DFT-LDA gives monoclinic ordered SnS₀.₅Te₀.₅ (space group Pm) (keeping the Ge₂STe lattice) a density of states within about 0.2 eV of the Fermi level of 0.166 states/eV per atom and a mean Fermi velocity of 5.097 10⁵ m/s. DFT (PBE) predicts that monoclinic zinc metaphosphate (ZnP₂O₆) (space group C2/c) (+6.75% [001]/[010] shear strain) has a calculated band gap of 4.6 eV. DFT (PBE) predicts that trigonal ScInGaN₃ (space group P3m1) (-2.4% biaxial (10-10) strain at constant perpendicular cell length) has a calculated smallest direct gap of 1.784 eV. rev-vdW-DF2 predicts that 2H-tungsten(IV) telluride (space group P6₃/mmc) (under biaxial strain of +1.5% in the (0001) plane) has a strain normal to the (0001) plane of -0.753 %. PBE+D3 gives Bi4PO4Cl (space group C2/m) a formation energy of -0.8 eV/atom. r2SCAN+rVV10 gives rhombohedral Ge₂BiSbSe₅ (space group R3m) a volume of 26 Å³/atom. r2SCAN+rVV10 predicts that trigonal GaAl₂B₃N₆ (space group P3m1) (at p = 4 GPa) has a lattice constant a of 2.780 Å, a lattice constant c of 14.36 Å, a density of 4.150 g/cm³, a mean distance to the nearest neighbour of 1.715 Å, a shortest distance from N to its first shell of neighbours of 1.564 Å and a longest distance from N to its first shell of neighbours of 1.929 Å. SevenNet-l3i5 (machine-learned potential) predicts that BaSnO3 (space group Imma) (started as Pnma) has an energy relative to the Imma structure of 0.00 meV/atom. DFT (PBEsol) predicts that Mo (space group Fm-3m) has a density of 10.27 g/cm³, a mean distance to the nearest neighbour of 2.799 Å, a lattice constant a of 3.959 Å and a mean distance from the Mo site to its 12 nearest neighbours of 2.799 Å. In experiments on Mo (Im-3m), the density is 10.3 g/cm³ (fibre). HSE06@PBE gives hexagonal Zr₂N₂S (space group P6₃/mmc) (+2.25% [1-100]/[11-20] shear strain) a calculated smallest direct gap of 2.804 eV. r2SCAN meta-GGA predicts that Hf3CoNi2P3 (space group Amm2) has a density of states at the Fermi level of 0.538 states/eV per atom. DFT (PBEsol) gives orthorhombic In₃GaP₂As₂ (space group Amm2) (at p = 2 GPa) (remark: doubtful: the gap is so narrow that the bands may be inverted) a hole mass (harmonic mean over directions) of 0.062 m_e. MACE-MPA-0 (machine-learned potential) predicts that NiCu2Al3 (space group P-3m1) has a formation energy of -0.3 eV/atom. DFT (PBEsol) gives orthorhombic CoCuAl (space group Imma) (at p = 8 GPa) a lattice constant a of 4.530 Å, a lattice constant b of 4.642 Å, a lattice constant c of 6.657 Å, a density of 7.092 g/cm³, a mean distance to the nearest neighbour of 2.425 Å and a shortest distance from Co to its first shell of neighbours of 2.321 Å. r2SCAN meta-GGA gives orthorhombic WVC₂ (space group Pmm2) a longest distance from W to its first shell of neighbours of 2.178 Å. DFT (PBEsol) predicts that 2H delafossite copper aluminum dioxide has a volume of 10 Å³/atom. Experiment gives it a volume of 9.99 Å³/atom (diffraction). DFT (PBE) gives B2AsSb (space group P-4m2) (+2% biaxial strain in the (001) plane) a calculated band gap of 0.6 eV. SCAN predicts that monoclinic HfNb₅C₃N₃ (space group Cm) (remark: doubtful: it includes the strain energy of another functional's geometry) has a formation energy of -1.0 eV/atom. WC gives cubic indium monophosphide (space group F-43m) (under biaxial strain of -2% in the (001) plane) a calculated band gap of 0.3 eV. As measured, unstrained InP (zincblende, F-43m) has a band gap of 1.34 eV (300 K, direct). DFT (PBEsol) predicts that rhombohedral HgSbO₂ (space group R-3m) (remark: doubtful: it relaxed to a cell whose proportions differ from the given one's by over 8%; without LO-TO splitting) has a highest zone-center phonon of 367 cm-1. LAK gives tetragonal ordered In₀.₆Ga₀.₄P (space group I-4m2) an electron effective mass of 0.12 m_e. r2SCAN meta-GGA predicts that orthorhombic LiFe₂Ga₃O₈ (space group Pmna) has a largest spin moment on one atom of 4.140 μB. DFT (PBEsol) predicts that ZrTaTi2Si4 (space group Pmmm) (at 2 GPa) has a density of states within about 0.2 eV of the Fermi level of 0.523 states/eV per atom. PET-OMAD-S (machine-learned potential) gives K3Sb (space group P63/mmc) a volume of 42 Å³/atom. Experiment gives it a volume of 42.02 Å³/atom (diffraction).